DFT results

r2SCAN meta-GGA gives rock salt vanadium(III) nitride a unit-cell parameter a of 4.106 Å, a volumetric mass density of 6.233 g/cm^3, a mean NN distance of 2.053 Å and an average bond length from V to its 6 closest atoms of 2.053 Å. In the lab, it shows a = 4.13 Å (NaCl type) and a density of 6.04 g/cm³ (B1 rock-salt, directly measured, not X-ray).

r2SCAN meta-GGA predicts that Ca<sub>Y</sub> (8-fold site) in LaY<sub>3</sub>Ag<sub>2</sub> (space group P4/mmm, tetragonal) (1 out of 12) has a unit-cell parameter a of 3.633 Å, a cell length c of 12.70 Å, an average distance from the dopant site to its 8 nearest neighbors of 3.232 Å and a relative change in volume per atom of 0.459 %.

GGA-PBEsol gives B<sub>N</sub> in antiperovskite Cr<sub>3</sub>PtN (1 out of 8) a unit-cell parameter a of 3.798 Å and an average distance from the dopant site to its 6 nearest neighbors of 1.940 Å.

r2SCAN meta-GGA gives La substituting for Sr in SrAg3Al2 (space group P6/mmm) (16.7% La) a unit-cell parameter a of 5.795 Å, a cell length c of 4.245 Å, an average distance from the dopant site to its 18 nearest neighbors of 3.483 Å and a relative change in volume per atom of -0.395 %.

r2SCAN meta-GGA gives MoNiB<sub>2</sub> (space group Pnma, orthorhombic) a unit-cell parameter a of 5.286 Å, a unit-cell parameter b of 3.108 Å, a cell length c of 8.984 Å, a volumetric mass density of 7.931 g/cm^3, a mean NN distance of 1.970 Å and a shortest interatomic distance d<sub>min</sub> of 1.771 Å.

r2SCAN meta-GGA gives I<sub>Te</sub> in HgZnSTe (space group P6<sub>3</sub>mc, hexagonal) (1 out of 8) a unit-cell parameter a of 4.298 Å, a cell length c of 13.88 Å, an average distance from the dopant site to its 4 nearest neighbors of 2.968 Å and a relative change in volume per atom of 1.980 %.

HSE06 hybrid DFT predicts that InAlBP<sub>3</sub> (space group P3m1, trigonal) has a unit-cell parameter a of 3.739 Å, a cell length c of 9.451 Å, a volumetric mass density of 3.563 g/cm^3, a mean NN distance of 2.211 Å and a shortest interatomic distance d<sub>min</sub> of 1.964 Å.

r2SCAN meta-GGA predicts that Ag<sub>Bi</sub> in Ti<sub>6</sub>NbBi (space group Amm2, orthorhombic) (1 out of 4) has a unit-cell parameter a of 4.495 Å, a unit-cell parameter b of 6.726 Å, a cell length c of 9.437 Å, an average distance from the dopant site to its 14 nearest neighbors of 3.046 Å and a relative change in volume per atom of -1.351 %.

r2SCAN meta-GGA predicts that Mn5Si3-type Zr<sub>5</sub>Si<sub>3</sub> (space group P6<sub>3</sub>/mcm, hexagonal) has a unit-cell parameter a of 7.991 Å and a cell length c of 5.579 Å. Measurements on it find a = 7.89, c = 5.55 Å.

GGA-PBEsol predicts that a (10-10) film of Mg<sub>2</sub>Ir<sub>3</sub>Sb (≈8-Å-thick layer, indices in the ordered crystal's lattice basis) has a unit-cell parameter a of 4.426 Å, a unit-cell parameter b of 5.402 Å, a mean NN distance of 2.587 Å and a thickness d from the bottommost to the topmost atom of 6.592 Å.

r2SCAN meta-GGA predicts that SrNbIr (space group P4/nmm, tetragonal) has a unit-cell parameter a of 4.560 Å and a cell length c of 7.348 Å.

r2SCAN+D3(BJ) gives Cl<sub>I</sub> in HfBr<sub>2</sub>I<sub>2</sub> (space group P-1, triclinic) (1 out of 12) a unit-cell parameter a of 6.945 Å, a unit-cell parameter b of 7.087 Å, a cell length c of 7.908 Å, an average distance from the dopant site to its 2 nearest neighbors of 2.583 Å and a relative change in volume per atom of -1.105 %.

GGA-PBEsol gives Li<sub>Ni</sub> (site 2 of 2) in Fe<sub>5</sub>CoNi<sub>4</sub> (space group P4/mmm, tetragonal) (25% Li doping) a unit-cell parameter a of 2.457 Å, a cell length c of 18.41 Å, an average distance from the dopant site to its 12 nearest neighbors of 2.649 Å and a relative change in volume per atom of 3.254 %.

GGA-PBEsol gives Th3P4-type U<sub>3</sub>Sb<sub>4</sub> a unit-cell parameter a of 8.954 Å. In the lab, it shows a = 9.112 Å (diffraction).

r2SCAN meta-GGA predicts that Hg<sub>Al</sub> in SrRhAl<sub>4</sub>Si<sub>2</sub> (space group P4/mmm, tetragonal) (1 out of 16) has a unit-cell parameter a of 4.212 Å, a cell length c of 8.366 Å, an average distance from the dopant site to its 9 nearest neighbors of 2.848 Å and a relative change in volume per atom of 1.040 %.

r2SCAN meta-GGA predicts that P<sub>S</sub> (site 2 of 5) in a sheet of ZrSn<sub>4</sub>S<sub>10</sub> (1 out of 20) has a unit-cell parameter a of 3.692 Å, a unit-cell parameter b of 16.17 Å, a thickness d from the bottommost to the topmost atom of 3.034 Å, an average distance from the dopant site to its 3 nearest neighbors of 2.573 Å and a relative change in area per atom of 1.097 %.